Simulation summary

Al2CO (Pmc21) | r²SCAN+rVV10 | density: 3.08 g/cm³ | energy above competing phases: 80 meV/atom | cohesive energy: 5.97 eV/atom [lab value: Al2CO (wurtzite, P63mc): density = 3.09 g/cm³ (X-ray density)]
tetragonal BiOI | HSE06+D3 | energy of formation: -1.0 eV per atom
TiIr₃B₄ (P6₃/m), H interstitial defect | r²SCAN | binding energy of one added H atom: -1.64 eV | volume that one added H atom takes up: 2.6 Å³ | change of the cell's net moment with one H atom added: 0.00 μB
TlBO₃ (C2/c) | r²SCAN+rVV10 | volume: 11 Å³ per atom
GdCuO₂ (R3̄m), neutral missing O atom, O-rich | r²SCAN | defect formation energy: 5.4 eV
TlScSe₂ (R3̄m) | DD-r²SCANH with spin-orbit coupling | excess of the least direct gap over the band gap by DD-r2SCANH: 0.82 eV
PtPb₂ (I4/mcm) | r²SCAN+rVV10 | energy of formation: -0.2 eV per atom
CdBr₂ (R3̄m) | r²SCAN+D4 | energy of formation: -1.1 eV per atom [lab value: CdBr2 (hexagonal): formation enthalpy = -316 kJ/mol (298 K)]
Nb₅Sn₃Ge (P6₃/mcm) | r²SCAN | energy of formation: -0.2 eV per atom
delafossite CuRhO₂ | r²SCAN | shear modulus: 49 GPa | Young's modulus: 134 GPa
Cs₂YbI₂Br₂(1 1 2) surface (I4/mmm) | r²SCAN+rVV10 (remark: may be polar) | surface energy: 0.5 J/m²
WC-type MoC | r²SCAN | density: 8.66 g/cm³ | energy above competing phases: -59 meV/atom | cohesive energy: 6.77 eV/atom | states at Fermi level: 0.19 per eV per atom [lab value: density = 8.7 g/cm³ (γ, hexagonal)]
TlI (I4/mmm) | r²SCAN+rVV10 | energy of formation: -0.4 eV per atom [lab value: TlI (α): formation enthalpy = -29.56 kcal/mol (298 K)]
LiSr₂Cu₃Se₄ (Pm) | HSE06 | theoretical least direct gap: 2.05 eV
NdRhSi(0 0 1) surface (P4/nmm) | PET-MAD, on structures that it relaxed and DFT didn't (remark: on (001), nearest to Si) | barrier to splitting adsorbed N2 by a learned potential, which relaxed the structures: 1.21 eV | transition-state energy for splitting N2 by a learned potential, which relaxed the structures: -0.04 eV | energy of N2's fragments side by side by a learned potential, which relaxed the structures: -0.69 eV
SmLu₂Pd₂ (R3) | r²SCAN | volume: 24 Å³ per atom
delafossite CuGaO₂ (R3̄m) | r²SCAN+rVV10 | energy of formation: -1.6 eV per atom
Ta₂SiB₂ (Cmmm), no spin | r²SCAN+rVV10 | energy of formation: -0.5 eV per atom
KBaBe₃P₃ (P4/nmm) | r²SCAN+rVV10 | density: 3.34 g/cm³ | cohesive energy: 3.92 eV/atom
α-NaFeO2-type SrHfN₂ | r²SCAN | density: 8.56 g/cm³ | energy above competing phases: 17 meV/atom | cohesive energy: 6.03 eV/atom
TiNb2SnH2 (Ama2), (120) surface | r²SCAN+rVV10 | surface energy: 2.0 J/m²
CaCo₂Ge₂ (I4/mmm), no spin | PBE | density: 6.15 g/cm³ | cohesive energy: 4.35 eV/atom | states at Fermi level: 0.42 per eV per atom
La2TeI2 (R-3m) | r²SCAN+rVV10 | exfoliation energy: 12.3 meV/Å²
YNiSb (F-43m) | r²SCAN | energy of the cheapest swap of two unlike atoms: 7.10 eV
LiCdPO₄ (I4̄) | a hybrid's calculation of manganese's light (HSE06 ΔSCF on r²SCAN+U's structure, scaled to measurement) | energy of Mn²⁺'s emission: 2.32 eV
ReB2-type WB₂(0001) surface (P6₃/mmc) | r²SCAN | surface energy: 4.3 J/m²
BP doped to 10^18.82 cm⁻³ with beryllium, grown at 1100 °C in 10^−1 bar of hydrogen with the anion chemical potential a fraction 0.5 of the way from the anion-poor to the anion-rich limit, and subsequently annealed at 700 °C | VASP (PBEsol with hybrid band edges) | log10 of the holes per cm³: 18.55 | log10 of the compensating charge per cm³: 14.33 | log10 of the solubility per cm³: 18.90 | supersaturation: -0.0449 eV
Sn in Si(001) at +1.9% strain under Sb at Δμ = −0.48 eV | r²SCAN | surface energy: 0.777 J/m² | clearing potential: -1.11 eV | mean surface stress: 0.0627 N/m | distance to a phase boundary: 0.61 eV
BaCaSn (Pnma) | HSE06 | theoretical band gap: 0.6 eV
Ca₂ZnN₂(1 1 0) surface (I4/mmm) | r²SCAN+rVV10 | surface energy: 0.8 J/m²
Pd₃In₅(101̄4) surface (R3̄m) | RPBE | adsorption energy of C by RPBE: 4.44 eV | adsorption energy of CH3 by RPBE: 1.00 eV | adsorption energy of C less that of CH3 by RPBE: 3.44 eV
LuPt2Si2 (P4/nmm) | r²SCAN | density: 12.32 g/cm³ | energy above competing phases: -20 meV/atom | cohesive energy: 6.07 eV/atom | states at Fermi level: 0.44 per eV per atom